Formula	Space group	System	experiment	Functional	Remark	Highest Γ-point phonon frequency [cm-1]
CrFe₂Ni	P4mm, No. 99	-	-	PET-OMat-S (machine-learned potential)	without LO-TO splitting	305
BaPb₃	Pm-3m, No. 221	-	-	LDA	without LO-TO splitting	119
InAlO₃	P6₃/mmc, No. 194	-	-	r2SCAN	without LO-TO splitting	784
LaCuOTe	P4/nmm	-	-	PET-OMAD-S+D3(BJ) (machine-learned potential)	doubtful: it relaxed to a cell whose proportions differ from the given one's by over 8%; without LO-TO splitting	363
epsilon-CoSi	-	-1.5% biaxial strain in the (001) plane	unstrained CoSi (B20 cubic, P213): highest zone-centre phonon = 423.4 cm⁻¹ (single crystal, 40 K, inelastic neutron scattering)	GFN1-xTB (tight binding)	without LO-TO splitting	439
GaAl2BBi4	P3m1	-	-	SevenNet-0 (machine-learned potential)	without LO-TO splitting	327
Al₃InP₄	P-43m, No. 215	+1% uniaxial strain along [001]	-	PET-OMAD-S (machine-learned potential)	without LO-TO splitting	419
Ca₃Ag₃P₂Sb	P-6, No. 174	on the lattice of Ca3Ag3P2As	-	PET-OMat-S (machine-learned potential)	without LO-TO splitting	250
zinc-blende CdTe	F-43m	-	highest zone-centre phonon = 141 cm⁻¹ (Raman scattering)	PBE+D3(BJ)	without LO-TO splitting	141
B2AsSb	P-4m2	+2% biaxial strain in the (001) plane	-	LDA	without LO-TO splitting	660
Mg4H7F	Amm2	-1.5% uniaxial strain along [010]	-	PBEsol	without LO-TO splitting	1498
CsBa₂PI₂	P-6m2, No. 187	+3.38% shear strain between [0001] and [11-20]	-	MACE-MPA-0 (machine-learned potential)	without LO-TO splitting	207
HfMoN₂	P-6m2, No. 187	+2% biaxial strain in the (0001) plane	-	PET-MAD-S 1.6 (machine-learned potential)	without LO-TO splitting	624
Cd4SSe3	P3m1	-	-	PET-OMat-S (machine-learned potential)	without LO-TO splitting	258
ZnSnO₃	R32, No. 155	-	-	LDA+U	without LO-TO splitting	666
Mg3ZnO4	P4/mmm	-3.6% uniaxial strain along [001]	-	PBE	without LO-TO splitting	639